Computed values

We ran GGA-PBE on Pb substituting for Sc (site 2 of 2) in GeSc2Te4 (I-4m2) (1 in 10) and found that its lattice constant a is 5.959 Å, its lattice constant c is 11.87 Å, its mean distance from the doped site to its 6 nearest neighbours is 3.181 Å and its change in volume per atom is 2.273 %.
We ran PBE+D3(BJ) on ordered Cs0.5K0.5Cl (P4/mmm) and found that its shear modulus (Hill average) is 11.07 GPa, its Young's modulus (Hill average) is 27.85 GPa, its Poisson's ratio (Hill average) is 0.258, its longitudinal speed of sound in a polycrystal is 3.275 km/s, its transverse speed of sound in a polycrystal is 1.871 km/s and its elastic Debye temperature is 195.2 K.
We ran vdW-DF-cx on ScTi3N4 (Pm-3m) and found that its density of states within about 0.4 eV of the Fermi level is 0.379 states/eV per atom.
When V(Al)⁰ in intermetallic RuCuAl4 (P4/mmm) (simulation box of 24 atoms) is calculated with GGA-PBEsol, the mean outward shift of the defect site's first shell of neighbours is -0.080 Å and the largest shift of a host atom is 0.342 Å.
When V(N)⁰ in a sheet of ZrNCl (simulation box of 24 atoms) is calculated with GGA-PBEsol (remark: doubtful: the moment doesn't fit the electron count, so bands are partly filled on this k-mesh), the net spin moment of the cell is 0.556 μB and the largest spin moment on one atom is 0.061 μB.
When ordered Hg0.5Zn0.5S0.5Se0.5 (P3m1) is calculated with PW91, the computed band gap is 0.00 eV.
When a (001) slab of cubic Mo4GaS8 (slab thickness = 4.8 Å) is calculated with LDA, the work function is 4.89 eV.
We ran GGA-PBEsol on the (101) surface of EuCo2As2 (I4/mmm) (7.4 Å film) and found that its magnetic moment is 1.36 μB/atom.
When a nanosheet of zinc chloride (ZnCl2) (R-3m) (N = 3 layers) is calculated with HSE06@PBE, the computed smallest direct gap is 5.796 eV.
When InGa2AlSb4 (Cm) is calculated with HSE06@PBE, the computed band gap is 0.72 eV.
We ran GGA-PBE on a (110) slab of intermetallic PdNiAu2 (P4/mmm) (slab thickness = 4.1 Å) and found that its mean distance to the nearest neighbour is 2.639 Å, its distance between the film's outermost nuclei is 2.189 Å and its shortest distance between two atoms is 2.585 Å.
When ordered MoSe1.5Te0.5 (P3m1) is calculated with PBE0, the computed widest gap near the Fermi level is 1.753 eV and the computed gap between filled and empty levels is 1.753 eV. Experiment gives MoSe1.5Te0.5 (alloy, P63/mmc) an optical gap of 1.42 eV (1 layer, photoluminescence peak).